Calculated properties

TiMo3N4 (space group P-6m2) by PW91 => DOS(EF) 0.463 states/eV per atom
TaSiC2 (space group P63mc), +1.5% uniaxial strain along [1-100] by DFT (PBEsol) => DOS near EF (about ±0.2 eV) 0.360 states/eV per atom
Ni3Si (space group Pm-3m), (111)-plane biaxial strain: +1.2% by PET-OMat-S (machine-learned potential) => lowest zone-centre optic mode frequency (negative when imaginary) 179.5 cm-1
TiAs (space group P6_3/mmc), (0001)-plane biaxial strain: -2% by DFT (LDA) => DOS near EF (about ±0.2 eV) 0.443 states/eV per atom
FeSi-type CoSi, (001)-plane biaxial strain: -0.5% by DFT (PBEsol) => E_strain 0.819 meV per atom, average in-plane stress (σxx + σyy)/2 (tensile > 0) -2.249 GPa
Al3SbAs2 (space group P3m1) by DFT (PBEsol) => mh* (harmonic average over directions) 0.223 m_0, polycrystalline shear modulus in the Voigt-Reuss-Hill approximation 34.86 GPa, modulus of elasticity (Hill average) 88.55 GPa, elastic stiffness coefficient c11 116.5 GPa, elastic stiffness coefficient c12 40.25 GPa
Mg2SnPI3 (space group P4/mmm) by DFT (LDA) => calculated density 4.851 g/cc, average nearest-neighbour interatomic distance 2.884 Å, a 5.871 Å, unit-cell edge length c 5.751 Å, average I-site bond length (4 nearest neighbors) 2.915 Å
CsGa7 (space group R-3m), -4.5% uniaxial deformation along [1-100] by DFT (PBEsol) => unit-cell edge length c 28.95 Å, calculated density 5.718 g/cc, average nearest-neighbour interatomic distance 2.689 Å, maximum first-shell Ga–neighbour separation r_max 2.885 Å, mean lateral strain ε_lat 1.355 %; vs experiment: unstrained CsGa7 (R-3m): a = 6.62, c = 29.045 Å (diffraction)
Ba2AgSi3 (space group Fddd), -2.4% uniaxial deformation along [001] by DFT (PBE) => E_strain 3.684 meV per atom, longitudinal stress in uniaxial tension (+) or compression (−) -1.761 GPa
InB3N4 (space group P-43m) by DFT (LDA) => bulk modulus 292 GPa
monoclinic ZrO2 (space group P2_1/c), (001)-plane biaxial strain: -1% by DFT (PBE) (remark: doubtful) => mh* (harmonic average over directions) 2.748 m_0
ZrNbTi2Si4 (space group Pmmm) by DFT (r2SCAN) => DOS near EF (about ±0.2 eV) 0.500 states/eV per atom
SnMoCl4 (space group P2/m) by rev-vdW-DF2 => average Sn-site bond length (6 nearest neighbors) 3.086 Å
CoVRhO4 (space group Imma) by PBE+U => atomic volume 11.2 Å3/atom
wurtzite SiGe, pressure: 4 GPa by Tersoff (force field) => enthalpy difference with respect to the zincblende (ZB) structure 0.000 meV per atom
PtNi3Si4 (space group Cmc21), -0.8% uniaxial strain along [010] by DFT (PBE) => DOS near EF (about ±0.4 eV) 0.291 states/eV per atom, E_strain 0.512 meV per atom, longitudinal stress in uniaxial tension (+) or compression (−) -1.361 GPa
LaYGa2O6 (space group P4/mmm) by DFT (PBEsol) (remark: without LO-TO splitting) => top zone-centre optical mode 765 cm-1
CaY2CrO6 (space group R-3), (0001)-plane biaxial strain: -1% by BLYP => DOS near EF (about ±0.2 eV) 0.563 states/eV per atom, DOS spin polarization near EF 100 %, largest single-site spin moment (m_max) 1.875 μ_B
Cs2RbMn3F9 (space group P6_3/mmc) by DFT (r2SCAN) => total magnetic moment per atom 0.00 μB/atom
Ta4CN (space group P312), -0.8% biaxial strain in the (11-20) plane by PET-MAD-S 1.6 (machine-learned potential) => atomic volume 13.4 Å3/atom
In3GaTeSe3 (space group P3m1), +1% uniaxial strain along [0001] by HSE06@PBE => calculated bandgap energy 1.00 eV
6H-ZnS, (0001)-plane biaxial strain: -0.8% by DFT (PBEsol) => atomic volume 19.0 Å3/atom; vs experiment: unstrained ZnS (4-layer polytype, P63mc): volume 19.81 Å³/atom (diffraction)
PbSi3C4 (space group P3m1) by MACE-MPA-0 (machine-learned potential) => atomic volume 12.4 Å3/atom
GeSe, sheet by DFT (PBEsol) (remark: without LO-TO splitting) => top zone-centre optical mode 236 cm-1